Computed values

We ran HSE on tetragonal La$_5$GaTe$_8$ in I$\bar{4}$, tetragonal and found that its electronic permittivity is 10.9, its refractive index is 3.30, its birefringence is 0.062, its reflectance below the gap is 0.286 and its electronic polarisability is 82.6 Å³ per formula unit.
When monoclinic AgGeF$_5$ in C2/c, monoclinic is calculated with HSE, the electronic permittivity is 2.10, the refractive index is 1.45, the birefringence is 0.033, the reflectance below the gap is 0.034 and the electronic polarisability is 6.68 Å³ per formula unit.
We ran HSE on trigonal In$_2$SeS$_2$ in P$\bar{3}$m1, trigonal and found that its electronic permittivity is 7.42, its refractive index is 2.72, its birefringence is 0.477, its reflectance below the gap is 0.214 and its electronic polarisability is 19.2 Å³ per formula unit.
We ran r²SCAN on rhombohedral LiZr$_2$(AsO$_4$)$_3$ in R$\bar{3}$c, rhombohedral (remark: has imaginary modes) and found that its electronic permittivity is 3.08, its refractive index is 1.75, its birefringence is 0.036, its reflectance below the gap is 0.075, its electronic polarisability is 26.5 Å³ per formula unit and its highest polar longitudinal frequency is 1035 cm-1.
When BaY2O4 in Pnma is calculated with HSE, the electronic permittivity is 3.81, the refractive index is 1.95, the birefringence is 0.025, the reflectance below the gap is 0.104 and the electronic polarisability is 12.6 Å³ per formula unit.
We ran HSE on rhombohedral Zn$_3$GaAlSe$_6$ in R3, rhombohedral and found that its electronic permittivity is 5.89, its refractive index is 2.43, its birefringence is 0.034, its reflectance below the gap is 0.173 and its electronic polarisability is 39.0 Å³ per formula unit.
We ran HSE on triclinic SrCo$_2$(PO$_4$)$_2$ in P$\bar{1}$, triclinic and found that its electronic permittivity is 2.70, its refractive index is 1.64, its birefringence is 0.040, its reflectance below the gap is 0.059 and its electronic polarisability is 15.3 Å³ per formula unit.
When triclinic Ca(HSeO$_3$)$_2$·H$_2$O in P$\bar{1}$, triclinic is calculated with HSE, the electronic permittivity is 2.74, the refractive index is 1.65, the birefringence is 0.068, the reflectance below the gap is 0.061 and the electronic polarisability is 14.4 Å³ per formula unit.
We ran HSE on tetragonal GaP (gallium monophosphide) in P4$_2$/mnm, tetragonal and found that its electronic permittivity is 8.40, its refractive index is 2.90, its birefringence is 0.076, its reflectance below the gap is 0.237 and its electronic polarisability is 7.26 Å³ per formula unit. Experimentally, GaP (F-43m) has an electronic permittivity of 9.075 (single crystal) and a refractive index of 3.31 (visible).
We ran HSE on hexagonal KZnSb in P6$_3$/mmc, hexagonal and found that its electronic permittivity is 8.57, its refractive index is 2.93, its birefringence is 1.071, its reflectance below the gap is 0.241 and its electronic polarisability is 15.6 Å³ per formula unit.
When orthorhombic BaAg$_2$SnS$_4$ in I222, orthorhombic is calculated with r²SCAN, the electronic permittivity is 5.96, the ionic permittivity is 6.08, the refractive index is 2.44, the birefringence is 0.222, the reflectance below the gap is 0.175 and the electronic polarisability is 30.2 Å³ per formula unit.
We ran HSE on orthorhombic BaY$_2$Se$_4$ in Pnma, orthorhombic and found that its electronic permittivity is 5.94, its refractive index is 2.44, its birefringence is 0.059, its reflectance below the gap is 0.175 and its electronic polarisability is 29.8 Å³ per formula unit.
When orthorhombic BiScO$_3$ (bismuth scandium oxide) in Pnma, orthorhombic is calculated with HSE, the electronic permittivity is 4.92, the refractive index is 2.22, the birefringence is 0.096, the reflectance below the gap is 0.143 and the electronic polarisability is 9.32 Å³ per formula unit.
We ran HSE on tetragonal K$_2$SrV$_4$O$_{12}$ in P4/nbm, tetragonal and found that its electronic permittivity is 2.96, its refractive index is 1.72, its birefringence is 0.072, its reflectance below the gap is 0.070 and its electronic polarisability is 29.9 Å³ per formula unit.
We ran HSE on monoclinic NaHSeO$_4$ (sodium biselenate) in P2$_1$/c, monoclinic and found that its electronic permittivity is 2.33, its refractive index is 1.53, its birefringence is 0.037, its reflectance below the gap is 0.044 and its electronic polarisability is 6.65 Å³ per formula unit.
We ran HSE on rhombohedral MoTeSe in R3m, rhombohedral and found that its electronic permittivity is 14.1, its refractive index is 3.75, its birefringence is 1.434, its reflectance below the gap is 0.335 and its electronic polarisability is 13.4 Å³ per formula unit.
We ran r²SCAN on PbAl$_2$Si$_2$O$_8$ feldspar and found that its electronic permittivity is 2.89, its ionic permittivity is 6.95, its refractive index is 1.70, its birefringence is 0.021, its reflectance below the gap is 0.067 and its electronic polarisability is 16.5 Å³ per formula unit.
We ran HSE on orthorhombic LaMoO$_4$ in Cmcm, orthorhombic and found that its electronic permittivity is 4.19, its refractive index is 2.05, its birefringence is 0.189, its reflectance below the gap is 0.118 and its electronic polarisability is 11.3 Å³ per formula unit.
When monoclinic Ag$_2$IF·H$_2$O in P2$_1$, monoclinic is calculated with r2SCAN and r2SCAN+rVV10, the electronic permittivity is 4.56, the ionic permittivity is 4.12, the refractive index is 2.13, the birefringence is 0.378, the reflectance below the gap is 0.131 and the electronic polarisability is 14.2 Å³ per formula unit.
When rhombohedral Li$_7$TaO$_6$ in R3, rhombohedral is calculated with r²SCAN, the electronic permittivity is 3.24, the ionic permittivity is 9.05, the refractive index is 1.80, the birefringence is 0.039, the reflectance below the gap is 0.081 and the electronic polarisability is 13.1 Å³ per formula unit.
We ran HSE on monoclinic P$_2$Te$_2$O$_9$ in Cc, monoclinic and found that its electronic permittivity is 3.52, its refractive index is 1.88, its birefringence is 0.103, its reflectance below the gap is 0.093 and its electronic polarisability is 18.7 Å³ per formula unit. Experiment gives P2Te2O9 (Cc) a size of the birefringence of 0.1379 (at 404.66 nm, from measured refractive indices).
When monoclinic CuV$_5$O$_{12}$ in C2, monoclinic is calculated with HSE, the electronic permittivity is 5.37, the refractive index is 2.32, the birefringence is 0.206, the reflectance below the gap is 0.158 and the electronic polarisability is 33.7 Å³ per formula unit.
We ran r²SCAN on tetragonal BaAl$_4$As$_2$O$_{12}$ in I4/m, tetragonal and found that its electronic permittivity is 3.33, its ionic permittivity is 7.50, its refractive index is 1.82, its birefringence is 0.024, its reflectance below the gap is 0.085 and its electronic polarisability is 20.5 Å³ per formula unit.
We ran HSE on orthorhombic PbSO$_3$ (lead sulphite) in Pnma, orthorhombic and found that its electronic permittivity is 3.95, its refractive index is 1.99, its birefringence is 0.022, its reflectance below the gap is 0.109 and its electronic polarisability is 8.78 Å³ per formula unit. In experiments on PbSO3 (P21/m), the refractive index is 2.052 (at 589 nm, immersion liquids).
We ran r2SCAN and r2SCAN+rVV10 on monoclinic BaAgAuGeSe$_4$ in C2, monoclinic and found that its electronic permittivity is 7.46, its ionic permittivity is 5.01, its refractive index is 2.73, its birefringence is 0.305, its reflectance below the gap is 0.215 and its electronic polarisability is 35.2 Å³ per formula unit.
We ran HSE on orthorhombic Fe$_3$(BO$_3$)$_2$ in Pnnm, orthorhombic and found that its electronic permittivity is 3.50, its refractive index is 1.87, its birefringence is 0.064, its reflectance below the gap is 0.092 and its electronic polarisability is 11.9 Å³ per formula unit.
When Cs2CdBr4 in P21/c is calculated with r2SCAN and r2SCAN+rVV10 (remark: has imaginary modes), the electronic permittivity is 2.88, the ionic permittivity is 3.63, the refractive index is 1.70, the birefringence is 0.029, the reflectance below the gap is 0.067 and the electronic polarisability is 25.3 Å³ per formula unit.
When triclinic FeAlW$_2$O$_8$ in P$\bar{1}$, triclinic is calculated with HSE, the electronic permittivity is 7.99, the refractive index is 2.83, the birefringence is 0.715, the reflectance below the gap is 0.228 and the electronic polarisability is 20.9 Å³ per formula unit.
We ran HSE on orthorhombic ZrP$_2$O$_7$ (zirconium(IV) pyrophosphate) in Pnnm, orthorhombic and found that its electronic permittivity is 2.56, its refractive index is 1.60, its birefringence is 0.024, its reflectance below the gap is 0.053 and its electronic polarisability is 12.8 Å³ per formula unit.
We ran r2SCAN and r2SCAN+rVV10 on monoclinic Nb$_2$Se$_9$ in C2/c, monoclinic and found that its electronic permittivity is 8.46, its ionic permittivity is 3.94, its refractive index is 2.91, its birefringence is 0.679, its reflectance below the gap is 0.239 and its electronic polarisability is 48.6 Å³ per formula unit.
When wurtzite-stannite copper cadmium germanium sulfide is calculated with r²SCAN, the electronic permittivity is 7.84, the ionic permittivity is 2.45, the refractive index is 2.80, the birefringence is 0.127, the reflectance below the gap is 0.224 and the electronic polarisability is 26.3 Å³ per formula unit.
When Sr3Ga3Ge2NbO14 in P321 is calculated with HSE, the electronic permittivity is 3.29, the refractive index is 1.82, the birefringence is 0.069, the reflectance below the gap is 0.084 and the electronic polarisability is 32.3 Å³ per formula unit.